Simulation summary

Ti₅CoSb₂ (space group I4/mcm) | r²SCAN | volume 17.3 Å³/atom
Tb₃OsCl₃ (space group P2₁/m) | r²SCAN+rVV10 | volume 26.8 Å³/atom
ScSeBr (space group Pmmn) | r²SCAN+rVV10 | volume 26.7 Å³/atom
W2N (space group I41/amd) | rev-vdW-DF2 | volume 12.1 Å³/atom
Zr₄AgIn₃ (space group I4/mmm) | r²SCAN | volume 21.4 Å³/atom
CsSbTeO₆ (space group Imma) | r²SCAN | volume 14.9 Å³/atom
DyTaO4 (space group P2/c) | r²SCAN0 | volume 12.1 Å³/atom; vs expt.: volume = 12.36 Å³/atom (diffraction)
MgMoN₂ (space group P6₃/mmc) | HSEsol | volume 9.3 Å³/atom; vs expt.: volume = 9.68 Å³/atom (298 K, diffraction)